Computed values

aluminium nitride, -1.5% (0001) biaxial strain
functional: LDA
harmonic mean of the directional hole effective masses: 0.802 m_e
strain energy: 7.538 meV atom⁻¹
average in-plane normal stress (+ tensile, − compressive): -7.537 GPa

TaSiC2 (space group P3m1)
functional: MACE-MPA-0 (machine-learned potential)
G_VRH: 53.82 GPa
Hill Young's modulus EH: 146.0 GPa
elastic constant C11: 256.1 GPa
elastic constant C12: 102.8 GPa
elastic constant C13: 142.4 GPa
elastic constant C33: 238.3 GPa

PdMg (space group Pm-3m), on the lattice of PdIn
functional: PBEsol
mean nearest-neighbor separation: 2.812 Å
⟨d⟩ from the Mg site to its 8 NNs: 2.812 Å

ScGaN2 (space group P3m1)
functional: rev-vdW-DF2
volume: 13 Å³ per atom

B4P3N (space group Cm)
functional: r²SCAN+rVV10
harmonic mean of the directional hole effective masses: 0.344 m_e

alpha-elemental magnesium
functional: PBEsol
electron-phonon resistivity at 300 K: 4 uOhm cm
experiment: resistivity 4.46 μΩ cm (hcp, 273 to 293 K)

InW3 (space group Fm-3m)
functional: r2SCAN
theoretical band-gap energy: 0.0 eV

AlBAs2 (space group P-4m2), uniaxial strain ∥ [100]: +0.5%
functional: HSE06@PBE
theoretical band-gap energy: 1.3 eV

hcp hafnium metal
functional: PET-OMAD-S (machine-learned potential)
volume: 22 Å³ per atom
experiment: volume 22.38 Å³/atom (diffraction)

MgZn2Se3 (space group I-4m2)
functional: WC
elastic constant C33: 73.45 GPa
elastic constant C44: 25.05 GPa
isotropic Poisson ratio (VRH): 0.344
isotropic aggregate VP: 4.272 km/s
polycrystalline shear wave velocity: 2.081 km/s
Debye temperature (elastic): 240.8 K

LaAlSi (space group P-6m2)
functional: PET-OMAD-S (machine-learned potential)
heat of formation: -0.6 eV atom⁻¹

antifluorite sodium monoxide, under 7.5 GPa pressure
functional: PBE0@PBE
theoretical min. direct gap: 4.754 eV